When unstrained Al13Os4 (C2/m) is measured, the band gap is 0 eV (a metal, no gap). At the PBEsol level, Al<sub>13</sub>Os<sub>4</sub> (C2/m, #12) (+1.2% shear strain between [001] and [010]) shows a calculated E<sub>gap</sub> of 0.00 eV.
At the LDA level, Sc<sub>3</sub>InGa<sub>2</sub>N<sub>6</sub> (C2, #5) shows a calculated E<sub>gap</sub> of 1.50 eV.
According to mBJ, Mg<sub>3</sub>CdZn<sub>2</sub>O<sub>6</sub> (P3m1, #156) (at 7.5 GPa) has a calculated E<sub>gap</sub> of 3.34 eV.
According to HSE06@PBE, ZrWO<sub>5</sub> (I4mm, #107) has a calculated E<sub>gap</sub> of 3.19 eV.
According to PW91, Mg<sub>2</sub>ZrSiO<sub>6</sub> (Pmm2, #25) (on the lattice of Mg2ZrTiO6) has a calculated E<sub>gap</sub> of 2.70 eV.
According to PBEsol, Sn5Ge11 (Pmm2) has a calculated E<sub>gap</sub> of 0.00 eV.
According to vdW-DF-C09, LaAg2In (Fm-3m) (+3% biaxial strain in the (110) plane, other dimensions held) has a calculated E<sub>gap</sub> of 0.00 eV.
Experiment gives unstrained BaZr0.5Sn0.5O3 (alloy, Pm-3m) a band gap of 4.2 eV (UV-vis diffuse reflectance at room temperature). According to HSE06@PBE, Ba<sub>2</sub>ZrSnO<sub>6</sub> (P4/mmm, #123) (-1% uniaxial strain along [001]) has a calculated E<sub>gap</sub> of 4.10 eV.
According to PBE, Mn<sub>2</sub>Rh<sub>2</sub>SbIn<sub>3</sub> (Pm, #6) (on the lattice of Mn2Rh2SbBi3) has a calculated E<sub>gap</sub> of 0.00 eV.
According to PBE0, portlandite (CaH<sub>2</sub>O<sub>2</sub>) (+1.5% biaxial strain in the (0001) plane) has a calculated E<sub>gap</sub> of 6.62 eV.
According to rSCAN, InGaPSb (Pmm2, #25) has a calculated E<sub>gap</sub> of 0.00 eV.
According to PBE, LaYRh<sub>6</sub>Al<sub>4</sub> (P6/mmm, #191) (on the lattice of LaYRh6Sn4) has a calculated E<sub>gap</sub> of 0.00 eV.